First-principles data

r2SCAN run on CuAu-ordered InGaP2, at 1.5 GPa finished: computed band gap = 1.47 eV; vs measured: InGaP2 (alloy, F-43m) at ambient pressure: band gap = 1.9 eV (295 K)
PBE run on AlInGa2As4 (space group P-4m2) finished: computed band gap = 0.52 eV
PET-MAD-S 1.6+D3(BJ) (machine-learned potential) run on Al2Se2ClBr (space group Pmm2, No. 25) finished: lowest optical phonon at the zone centre (negative if imaginary) = 87.44 cm⁻¹
r2SCAN run on potassium tetrachloroplatinate(II) (space group P4/mmm, No. 123) finished: mean electron mass = 0.92 m_e
RPBE run on Pt2Co3Fe5 (space group R-3m, No. 166) (remark: doubtful: it includes the strain energy of another functional's geometry) finished: energy of formation = -0.06 eV/atom
PET-MAD-S 1.6+D3(BJ) (machine-learned potential) run on GeSSe (space group P3m1) finished: lowest optical phonon at the zone centre (negative if imaginary) = 25.29 cm⁻¹
PBEsol run on CoNiB2 (space group P2_1/m, No. 11) finished: density = 7.500 g/cm³, mean distance to the nearest neighbour = 1.934 Å, lattice constant a = 3.881 Å, lattice constant b = 2.982 Å, lattice constant c = 5.611 Å, β of the conventional cell = 108.3 °
HSE06 run on Zn6SeS2Te3 (space group P31m) finished: computed band gap = 1.28 eV
PBE run on PtTlCsCl3Br3 (space group R3m, No. 160) (remark: doubtful) finished: hole mass (harmonic mean over directions) = 2.074 m_e
PBEsol run on ZnMnO2 (space group P3m1, No. 156) finished: density of states within about 0.2 eV of the Fermi level = 0.113 states/eV per atom, spin polarisation near the Fermi level = 79.13 %, largest spin moment on one atom = 4.333 μB
r2SCAN run on germania (space group Pccn, No. 56) finished: computed smallest direct gap = 3.933 eV; vs measured: GeO2 (rutile, P42/mnm): band gap = 4.6 eV
PBE run on In2SeS (space group Pmn21) finished: volume = 27.6 Å³/atom
rev-vdW-DF2 run on MoRe3Te8 (space group P-6m2, No. 187) finished: volume = 25.7 Å³/atom
PBEsol run on Nb3Se4 (space group P6_3/m, No. 176), on the lattice of Nb3Te4 finished: density of states within about 0.4 eV of the Fermi level = 0.582 states/eV per atom, shear modulus (Hill average) = 23.46 GPa, Young's modulus (Hill average) = 53.54 GPa, elastic constant C11 = 36.92 GPa, elastic constant C12 = 4.91 GPa, elastic constant C13 = 21.80 GPa
r2SCAN run on Pb2SSe, two-dimensional crystal, +0.5% biaxial strain in its plane (remark: doubtful) finished: hole mass (harmonic mean over directions) = 0.199 m_e
PBEsol run on WRu3 (space group P63/mmc) finished: density of states within about 0.2 eV of the Fermi level = 1.019 states/eV per atom
PBEsol run on Na2Nb3S6 (space group R32), +1% uniaxial strain along [0001] finished: volume = 19.1 Å³/atom
PBEsol run on wurtzite indium(III) nitride (remark: without LO-TO splitting) finished: top optical phonon = 547 cm-1; vs measured: InN (F-43m): highest zone-centre phonon = 457 cm⁻¹ (film, Raman scattering)
GFN1-xTB (tight binding) run on GeSi9 (space group I-4, No. 82) finished: hole mass (harmonic mean over directions) = 0.281 m_e, shear modulus (Hill average) = 45.46 GPa, Young's modulus (Hill average) = 115.2 GPa, elastic constant C11 = 134.8 GPa, elastic constant C12 = 52.06 GPa
PBE run on C54-titanium disilicide, +2.4% uniaxial strain along [010] (remark: doubtful: the average over energy may be far from the value at the Fermi level itself, and can even change the other way) finished: density of states within about 0.2 eV of the Fermi level = 0.382 states/eV per atom
PET-OMat-S (machine-learned potential) run on Pt3Co3Mn2 (space group Pmm2, No. 25) finished: bulk modulus = 88 GPa
TPSS run on Ni2Pt3Fe5 (space group P4/mmm, No. 123), at 2.5 GPa finished: density of states within about 0.2 eV of the Fermi level = 0.635 states/eV per atom, spin polarisation near the Fermi level = -49.94 %, largest spin moment on one atom = 2.953 μB
PBE+D3(BJ) run on TaHfSe4 (space group P2/m, No. 10), +1.2% biaxial strain in the (100) plane finished: lattice constant a = 6.063 Å, lattice constant b = 3.606 Å, lattice constant c = 6.269 Å, density = 8.182 g/cm³, mean distance to the nearest neighbour = 2.620 Å, shortest distance from Se to its first shell of neighbours = 2.609 Å
PET-MAD-S 1.6 (machine-learned potential) run on ZrSi5N8 (space group Pm, No. 6) finished: lowest optical phonon at the zone centre (negative if imaginary) = 77.40 cm⁻¹